- cubic niobium (Nb) [Im-3m, #229], (110) slab, 4.7 Å thin film: PBE average DOS within approximately ±0.2 eV of the Fermi level 1.390 states/eV per atom
- rhombohedral ordered PbS0.75Se0.25 [R-3m, #166], (11-20) slab, 8.6 Å thin film: PBE IP 4.67 eV
- gallium(II) sulfide (GaS), Se atom occupying a S lattice site (Se(S)) in a sheet, substitution level 1/18: PBE conduction band minimum below the vacuum level 3.97 eV
- chalcopyrite LiInTe2 [I-42d], (110) surface, 6.9 Å film: PBE IP 5.48 eV
- cubic ordered Al0.75In0.25P [P-43m, #215]: GFN1-xTB (tight binding) mixing energy relative to InP and AlP in the F-43m structure -132.3 meV per atom
- trigonal GaB2P3 [P3m1, #156], Ge atom occupying a P lattice site (Ge(P)) (next to 1 B), substitution level 1/12: PBEsol a-axis length 3.356 Å, c lattice constant 8.675 Å, average distance from the dopant site to its nearest neighbor 2.030 Å, change in cell volume per atom -0.239 %
- trigonal ordered In0.5Ga0.5P0.5Sb0.5 [P3m1, #156], (11-20) slab, 6.3 Å thin film: MACE-MPA-0 (machine-learned potential) surface energy γ 0.44 J/m2
- SnGeO4 [Cmmm], (010) surface, 13.3 Å film: PBE surface energy γ 0.92 J/m2
- trigonal In3NP2 [P3m1, #156], (11-20) slab, 7.9 Å thin film: r²SCAN+D4 IP 5.40 eV
- tetragonal TiW4Ru5 [P4/mmm, #123], Ta atom occupying a W lattice site (Ta(W)) (site 1 of 2), 25% Ta doping: r²SCAN average DOS within approximately ±0.4 eV of the Fermi level 0.848 states/eV per atom
- orthorhombic antimony telluride (Sb2Te3) [Pnma, #62]: PBE+D3(BJ) formation energy -0.08 eV per atom [lab value: Sb2Te3 (rhombohedral, R-3m): formation enthalpy = -56.5 kJ/mol (298 K)]
- alpha-molybdenum disilicide, neutral Mo vacancy (V(Mo)), 27-atom host supercell, Mo-rich regime: PBEsol E_form 4.01 eV
- W3Ge2Si4 [C2/m], (001) surface, 18.0 Å film: PBE E_vac − EF 4.12 eV
- B20 NiSi [P213], (001) surface, 4.5 Å film: CHGNet 0.3.0 (machine-learned potential) surface energy γ 0.71 J/m2
- cubic perovskite strontium titanate: RPBE computed largest energy gap near the Fermi level 1.873 eV, computed occupied-unoccupied gap 1.873 eV [lab value: band gap = 3.2 eV (cubic perovskite)]
- hexagonal ordered Sn0.25Ge0.75 [P63mc, #186], In atom occupying a Ge lattice site (In(Ge)) (next to 3 Ge and 1 Sn), substitution level 1/24: LDA computed occupied-unoccupied gap 0.000 eV
- monoclinic niobium diarsenide (NbAs2) [C2/m, #12], (100) slab, 4.0 Å thin film: PBEsol E_vac − EF 4.98 eV
- BiSbSeTe2 [P21/m], sheet, 1 layer: HSE06 computed lowest direct bandgap 1.491 eV
- rhombohedral ordered Si0.5Sn0.5 [R3m, #160], neutral Si vacancy (V(Si)) (next to 1 Si and 3 Sn), supercell of 32 atoms: PBE average DOS within approximately ±0.4 eV of the Fermi level 0.212 states/eV per atom
- gallium selenide (GaSe), As atom occupying a Se lattice site (As(Se)) in a sheet, substitution level 1/18: PBE (remark: doubtful: the moment doesn't fit the electron count, so bands are partly filled on this k-mesh) net magnetic moment of the simulation cell (spin only) 0.500 μB, maximum local spin moment 0.082 μB
- potassium iodide (KI), (001) film, approx. thickness 10 Å, Cs instead of the outermost K: PBEsol IP 4.79 eV
- InGaZnO4 [R3m], neutral Ga-on-Zn antisite, 28-atom cell, from the pure elements: PBE (remark: doubtful: it includes the strain energy of another functional's geometry) E_form -0.03 eV
- tetrataenite (NiFe), (101) slab, 8.2 Å thin film: PBE magnetic moment per atom 1.70 μB/atom
- beta-germanium nitride [P63/m, #176]: PBEsol computed largest energy gap near the Fermi level 2.346 eV, computed occupied-unoccupied gap 2.346 eV
- monoclinic ordered Hf0.5Zr0.5Se1.25Te0.75 [Pm, #6], sheet, 1L: optB88-vdW (remark: doubtful: the k-mesh, or the interpolation on it, may be too coarse) average DOS within approximately ±0.2 eV of the Fermi level 0.139 states/eV per atom
- TiSTe, sheet: PBE (remark: doubtful) conduction band minimum below the vacuum level 5.03 eV
- Ge3C [P3m1], (11-20) surface, 7.2 Å film: PBEsol surface energy γ 0.55 J/m2
- trigonal tungsten sulfoselenide (WSeS) [P3m1, #156], Bi atom occupying a Se lattice site (Bi(Se)) (site 3 of 3), 16.7% Bi doping: PBE+D3(BJ) computed occupied-unoccupied gap 0.000 eV
- orthorhombic YAlIn2N4 [Cmmm, #65]: PW91 formation energy -0.71 eV per atom
- sodium sulfide (Na2S), (111) film, around 11 Å in thickness: PBE+D3(BJ) IP 4.05 eV
- rhombohedral gallium(III) sulfide (Ga2S3) [R-3c, #167], (11-20) slab, 9.3 Å thin film: HSE06@PBE computed VBM–CBM gap 1.48 eV [lab value: bulk Ga2S3 (monoclinic, Cc): band gap = 3.05 eV (single crystal, 300 K, thermoreflectance)]
- trigonal indium arsenide (InAs) [P3m1, #156], O atom occupying an As lattice site (O(As)), substitution level 1/18: HSE06 computed occupied-unoccupied gap 0.000 eV, maximum local spin moment 0.041 μB